| crystal | space group | case | functional | cell volume per atom [Å3/atom] | measured |
|---|---|---|---|---|---|
| strontium metaphosphate | Fdd2 | - | hybrid DFT (HSE06) | 15.1 | SrP2O6 (P21/c): volume = 13.76 Å³/atom (diffraction) |
| Zn4Au3Ir | R3 | - | DFT (r2SCAN) | 15.4 | - |
| VAuF7 | P1 | - | r²SCAN+U | 15.0 | - |
| CoBa2O3I | Cmcm | - | r²SCAN+U+rVV10 | 20.7 | - |
| cesium tetraiodoaluminate | P21/c | - | HSEsol | 48.6 | - |
| UScSr2O6 | Fm-3m | - | DFT (r2SCAN) | 14.8 | - |
| AgTlSe | P63/mmc | - | DFT (r2SCAN) | 26.5 | AgTlSe (Pnma): volume = 25.11 Å³/atom (diffraction) |
| V2Mg2Cu3O10 | P-3m1 | - | DFT (r2SCAN) | 17.4 | - |
| Tl3HgBa2 | P3m1 | - | DFT (r2SCAN) | 34.4 | - |
| ordered Zn2NI0.5Br0.5 | P21 | - | DFT (PBE) | 19.7 | - |
| Fe2Cd2O5 | Ima2 | - | r²SCAN+rVV10 | 11.9 | - |
| SnCuLiF6 | R3 | - | DFT (r2SCAN) | 12.5 | - |
| Hf2KS4 | P2/m | no spin | DFT (PBE) | 25.8 | - |
| V4Mn2O13 | C2/m | - | r²SCAN+U+rVV10 | 11.9 | - |
| CaNi3O6 | Cmcm | - | r²SCAN+rVV10 | 11.2 | - |
| lutetium oxybromide | P4/nmm | - | hybrid DFT (HSE06) | 21.8 | volume = 19.73 Å³/atom (293 K, diffraction) |